Rb3Ce2TmS6 (No. 12)
functional: r²SCAN+rVV10
V/N: 28.4 Å³/atom

LaZnGa2Al (No. 119)
functional: r²SCAN
V/N: 19.9 Å³/atom

Sc4Pd7Si2 (No. 55)
functional: r²SCAN
V/N: 16.3 Å³/atom

Co2Ni3Pd (R-3m)
functional: r²SCAN
V/N: 11.4 Å³/atom

KLi2AcAs2 (No. 164)
functional: r²SCAN+rVV10
V/N: 25.5 Å³/atom

ZnMnIn2F6 (No. 225)
functional: r²SCAN+U
V/N: 14.6 Å³/atom

FrNa2NbS4 (No. 121)
functional: r²SCAN+rVV10
V/N: 29.6 Å³/atom

C5H3BrO2 (No. 33)
functional: r²SCAN+rVV10
V/N: 11.9 Å³/atom
observed: volume = 12.50 Å³/atom (173 K, diffraction)

ZrTi4Ga2 (No. 65)
functional: r²SCAN
V/N: 17.7 Å³/atom

ZrNb3Co8 (No. 156)
functional: r²SCAN
V/N: 13.2 Å³/atom

Na2CuCoF6 (No. 14)
functional: r²SCAN+U
V/N: 11.6 Å³/atom

CsK2LaI6 (No. 146)
functional: r²SCAN+rVV10
V/N: 50.5 Å³/atom

sodium hydroxide (No. 57)
functional: r²SCAN
V/N: 9.5 Å³/atom
observed: NaOH (P21/m): volume = 10.98 Å³/atom (diffraction)

Sc6Al2CO (No. 225)
functional: r²SCAN
V/N: 17.4 Å³/atom

Y6Ga2Bi (No. 71)
functional: r²SCAN
V/N: 28.0 Å³/atom

MnSn2F6 (No. 15)
functional: r²SCAN+U
V/N: 18.1 Å³/atom

Sc2Fe6Ge3 (P-62m)
functional: r²SCAN
V/N: 14.9 Å³/atom

SrCu2AlS4 (No. 121)
functional: r²SCAN
V/N: 19.7 Å³/atom

SrPS4 (No. 2)
functional: r²SCAN+rVV10
V/N: 24.8 Å³/atom

Ga7AlSb8 (No. 216)
functional: r²SCAN+rVV10
V/N: 28.5 Å³/atom

C14H12ClNO (No. 7)
functional: r²SCAN+rVV10
V/N: 9.5 Å³/atom

RuW2Te4 (No. 1)
functional: r²SCAN+rVV10
V/N: 25.3 Å³/atom

YMgPt6 (No. 123)
functional: r²SCAN
V/N: 16.2 Å³/atom

Au13Al2 (No. 2)
functional: r²SCAN
V/N: 17.3 Å³/atom